Formula	Symmetry	Case	experiment	Theory	Result
magnesium metastannate	P2<sub>1</sub>/m	-	-	GGA-PBEsol	lowest optical phonon at the zone centre (negative if imaginary) 89.46 cm⁻¹
MgCu2Zn3	P6/mmm	-	-	HISS+SOC	calculated band gap 0.00 eV
Hf<sub>2</sub>WPd	P4/mmm	uniaxial [110] strain of +4.5%	-	LDA+SOC	calculated band gap 0.00 eV
hafnium germanate	I4<sub>1</sub>/amd	-	-	GGA-PBEsol	hole mass (harmonic mean over directions) 2.378 m_e; shear modulus (Hill average) 89.65 GPa; Young's modulus (Hill average) 235.8 GPa; elastic constant C11 374.6 GPa; elastic constant C12 80.57 GPa; elastic constant C13 143.2 GPa
Ca<sub>2</sub>PtAu	Amm2	-	-	rev-vdW-DF2	formation energy -0.87 eV per atom
sodium tantalate	R-3	-	NaTaO3 (Pnma): volume = 11.74 Å³/atom (diffraction)	r²SCAN	volume 12.8 Å³ per atom
Rb<sub>5</sub>NaS<sub>2</sub>Te	P4/mmm	-	-	LAK	formation energy -1.13 eV per atom
ordered Rb0.5K0.5SbS2	No. 5	-	-	r²SCAN	calculated smallest direct gap 2.023 eV